{"compound": "LuBa2Cu3O6 (lutetium barium copper oxide)", "space_group": "P4/mmm", "system": "neutral oxygen vacancy (V_O) (5-fold site), 48-atom cell, μ_i = μ_i(pure element)", "method": "DFT (r2SCAN)", "formation energy [eV]": 4.5}
{"compound": "intermetallic MnFe5", "space_group": "P2/m", "method": "MACE-MPA-0 (machine-learned potential)", "bulk modulus [GPa]": 144}
{"compound": "ordered Ge0.5Si0.5O2", "space_group": "P2_1/c", "system": "(001)-oriented surface, film thickness 7.0 Å", "method": "DFT (PBE)", "electron affinity [eV]": 4.3}
{"compound": "LuScPCl", "space_group": "R3m", "system": "(11-20) surface, 5.7 Å film", "method": "DFT (PBEsol)", "density of states within about 0.2 eV of the Fermi level [states/eV per atom]": 0.654}
{"compound": "ordered HgSe0.5Te0.5", "space_group": "R3m", "system": "(11-20)-oriented surface, film thickness 11.2 Å", "method": "PET-MAD-S 1.6 (machine-learned potential)", "surface energy [J/m2]": 0.2}
{"compound": "LaLuO3 (lanthanum lutetium oxide)", "space_group": "P3m1", "system": "(11-20)-oriented surface, film thickness 3.8 Å", "method": "DFT (PBE)", "calculated band gap [eV]": 2.9, "measured": "LaLuO3 (Pnma): optical gap 5.6 eV (at an unstated temperature, on a single crystal)"}
{"compound": "ordered Ga0.5Al0.5As", "space_group": "Cm", "system": "(010)-oriented surface, film thickness 4.0 Å", "method": "DFT (LDA)", "electron affinity [eV]": 3.8}
{"compound": "TaIrS4 (tantalum iridium sulfide)", "space_group": "Pmn2_1", "method": "PBE+D3(BJ)", "remark": "doubtful: the gap is so narrow that the bands may be inverted", "electron effective mass [m_e]": 0.83}